PBEsol predicts that a sheet of 1T-HfSe2 (space group P-3m1) (3 layers) has an ionization potential of 5.52 eV.
GFN1-xTB (tight binding) predicts that GaAs has a longitudinal speed of sound in a polycrystal of 4.196 km/s, a transverse speed of sound in a polycrystal of 2.170 km/s and an elastic Debye temperature of 250.2 K. In experiments on it, the longitudinal speed of sound is 5150 m/s, or 5.15 km/s, the transverse speed of sound is 3.35 km/s (single crystal, 300 K, piezoelectrically active shear mode) and the Debye temperature is 345 K (zincblende, 0 K, from elastic constants).
PBEsol predicts that ordered Cd$_{0.4}$Zn$_{0.6}$S (space group R3m) has a lattice constant a of 3.902 Å, a lattice constant c of 48.53 Å, a density of 4.526 g/cm³, a mean distance to the nearest neighbour of 2.357 Å and a shortest distance between two atoms of 2.312 Å.
PBE gives the (001) facet of K2NiF4-type Ba$_{2}$PbO$_{4}$ (film thickness 20.1 Å) an ionization potential of 3.98 eV.
HSE06+D3(BJ) predicts that a neutral Zn self-interstitial in Hg$_{2}$ZnTeS$_{2}$ (space group Cm) (calculated in a cell of 30 atoms) has a calculated widest gap near the Fermi level of 0.832 eV and a calculated gap between filled and empty levels of 0.832 eV.
PBEsol gives Cs3RbH4 (space group Pm-3m) a bulk modulus of 11 GPa.
LDA predicts that ordered In$_{0.5}$Ga$_{0.5}$N (space group P3m1) has a calculated widest gap near the Fermi level of 0.447 eV and a calculated gap between filled and empty levels of 0.447 eV. When In0.5Ga0.5N (alloy, wurtzite, P63mc) is measured, the band gap is 1.75 eV (film, 295 K, optical absorption).
rev-vdW-DF2 predicts that a neutral Ge vacancy in Sc$_{2}$Ge$_{2}$Te$_{5}$ (space group P$\bar{3}$m1) (calculated in a cell of 36 atoms) has a calculated widest gap near the Fermi level of 0.729 eV and a calculated gap between filled and empty levels of 0.000 eV.
PBE predicts that S substituting for As in CuPt-ordered Ga2AsSb (space group R3m) (1 in 7) has a substitution energy of 0.20 eV.
PET-MAD-S 1.6 (machine-learned potential) predicts that the (110) surface of zinc-blende AlP (space group F-43m) (3.9 Å film) has a surface energy of 0.79 J/m².
PET-OMat-S (machine-learned potential) gives ordered Mg$_{0.2}$Zn$_{0.8}$S (space group R3m) (remark: without LO-TO splitting) a highest zone-center phonon frequency of 384 cm⁻¹.
PBEsol predicts that Ta$_{3}$CN$_{2}$ (space group Amm2) has a density of states within about 0.4 eV of the Fermi level of 0.229 states/eV per atom.
HSE06@PBE predicts that InCl (space group Cmcm) has a calculated smallest direct gap of 1.815 eV.
r2SCAN predicts that Sr2CuO3 (space group Immm) has a density of states within about 0.4 eV of the Fermi level of 0.118 states/eV per atom.
GFN1-xTB (tight binding) gives B3PN2 (space group Cmc21) a mean electron effective mass of 1.30 electron masses.
PBEsol gives MgZnSnO$_{4}$ (space group Imma) a lattice constant a of 6.082 Å, a lattice constant b of 6.108 Å, a lattice constant c of 8.608 Å, a density of 5.657 g/cm³, a mean distance to the nearest neighbour of 2.009 Å and a mean distance from Sn to its 4 nearest neighbours of 1.978 Å.
PBEsol predicts that cubic Laves phase LaAl$_{2}$ (space group Fd$\bar{3}$m) has a volume of 21.9 Å³ per atom.
PBE+D3(BJ) gives the (100) facet of Ga$_{2}$AlNAs$_{2}$ (space group Imm2) (film thickness 7.4 Å) (remark: doubtful: it includes the strain energy of another functional's geometry) a surface energy of 0.80 J/m².
PBEsol predicts that O on the N site (next to 6 Y) in Y$_{2}$Sc$_{2}$AlN$_{5}$ (space group R3m) (sublattice concentration 1/15) has a lattice constant a of 3.221 Å, a lattice constant c of 39.26 Å, a mean distance from the doped site to its 6 nearest neighbours of 2.381 Å and a change in volume per atom of -0.535 %.
PBEsol gives As on the Si site (site 2 of 2) in TaTi$_{3}$Si$_{4}$ (space group Pmmm) (x_As = 25%) a lattice constant a of 3.551 Å, a lattice constant b of 4.569 Å, a lattice constant c of 7.386 Å, a mean distance from the doped site to its 12 nearest neighbours of 2.806 Å and a change in volume per atom of 3.414 %.
HSE06@PBE gives Cs$_{2}$LiGaCl$_{6}$ (space group R$\bar{3}$m) a calculated band gap of 4.48 eV.
rev-vdW-DF2 gives the (11$\bar{2}$0) facet of TaWMo (space group P3m1) (film thickness 9.1 Å) (remark: doubtful: it includes the strain energy of another functional's geometry) a surface energy of 3.25 J/m².
r2SCAN+rVV10 gives a neutral Hf-on-Zr antisite in HfZrO4 (space group P21/m) (24-atom cell, from the pure elements) (remark: doubtful: it includes the strain energy of another functional's geometry) a formation energy of -0.10 eV.
PBE+D3(BJ) gives Sb on the Sn site (site 3 of 3) in HfSn$_{3}$S$_{8}$ (space group Cm) (sublattice concentration 1/6) (remark: doubtful: it relaxed to a cell whose proportions differ from the given one's by over 8%) a substitution energy of 0.93 eV.
HSE06@PBE predicts that BaPSe$_{3}$ (space group P2$_{1}$/c) has a calculated band gap of 3.04 eV.
PET-OMat-S (machine-learned potential) gives the (100) facet of InGa$_{2}$N$_{3}$ (space group Cmc2$_{1}$) (film thickness 15.0 Å) a surface energy of 1.51 J/m².
PBEsol predicts that neutral Ge on the Pt site (next to 2 Ge and 4 Si) in ordered PtGe$_{0.5}$Si$_{0.5}$ (space group Pmma) (calculated in a cell of 32 atoms) has a mean outward shift of the defect site's first shell of neighbours of 0.054 Å and a largest shift of a host atom of 0.108 Å.
HSEsol predicts that the (11$\bar{2}$0) facet of ordered Sn$_{0.25}$Si$_{0.75}$C (space group R3m) (film thickness 8.1 Å) (remark: doubtful: the step to a band edge, which was taken from another method's bands, may not hold here) has a calculated smallest direct gap of 0.962 eV.
PBE predicts that Cd substituting for In (next to 3 P and 1 Sb) in In4Al4P4Sb3As (space group R3m) (1 in 8) has a substitution energy of 0.68 eV.
rSCAN predicts that a neutral N vacancy in BaC2N2S2 (space group C2/c) (28-atom cell, from the pure elements) (remark: doubtful: it includes the strain energy of another functional's geometry) has a formation energy of 3.60 eV.
PBEsol gives the (001) facet of BaPtAs (space group P2$_{1}$3) (film thickness 10.1 Å) a mean distance to the nearest neighbour of 2.677 Å, a distance between the film's outermost nuclei of 9.227 Å and a shortest distance between two atoms of 2.381 Å.
vdW-DF-cx gives the (110) surface of BN (space group F-43m) (7.6 Å film) (remark: doubtful: it includes the strain energy of another functional's geometry) a surface energy of 3.39 J/m².